Computed values

* Ca2CdP2 (P3m1, trigonal): SCAN volume 24.1 Å³/atom [experimental value: Ca2CdP2 (Cmc21): volume 23.95 Å³/atom (296 K, diffraction)]
* Ca2MgAl3 (R-3m, rhombohedral): AM05 volume 22.3 Å³/atom
* Mg3GeO (Pm-3m, cubic): r2SCAN volume 14.8 Å³/atom
* coesite (SiO2), (010) biaxial strain, ε = +1%: non-SCC DFTB (tight binding) volume 11.2 Å³/atom [experimental value: unstrained SiO2 (C2/c): volume 11.39 Å³/atom (diffraction)]
* HfSiGe2O8 (Pmmm): PET-MAD-S 1.6 (machine-learned potential) volume 9.9 Å³/atom
* Cu5In (C2/m, monoclinic): r2SCAN volume 13.1 Å³/atom
* CuAlO2 (I-42d, tetragonal): r2SCAN volume 10.9 Å³/atom [experimental value: CuAlO2 (R-3m): volume 10.04 Å³/atom (diffraction)]
* Ag3Au3TaNbS8 (C222, orthorhombic): r2SCAN+D3(BJ) volume 26.1 Å³/atom